Simulation summary

ScFeAl in Amm2 was studied in the RPA on formation and cohesion (on r2SCAN's orbitals), where its compound formation energy from RPA total energies equals -0.38 eV atom⁻¹ and its cohesive energy E_coh from ACFDT-RPA equals 4.17 eV atom⁻¹.

Experimentally, TiAl (P4/mmm) has a formation enthalpy of -72.7 kJ/mol, or -0.377 eV per atom. gamma-TiAl in P4/mmm was studied in the RPA on formation and cohesion (on r2SCAN's orbitals) (remark: from hcp Ti), where its compound formation energy from RPA total energies equals -0.41 eV atom⁻¹.

In experiments on Ti3Al (P63/mmc), the formation enthalpy is -23.5 kcal/mol (298 K). Ti3Al in P63/mmc was studied in the RPA on formation and cohesion (on r2SCAN's orbitals) (remark: from hcp Ti), where its compound formation energy from RPA total energies equals -0.28 eV atom⁻¹.

Within the RPA on formation and cohesion (on r2SCAN's orbitals), HfTiN2 in R-3m (remark: from hcp Ti) is found to have a compound formation energy from RPA total energies of -1.76 eV atom⁻¹.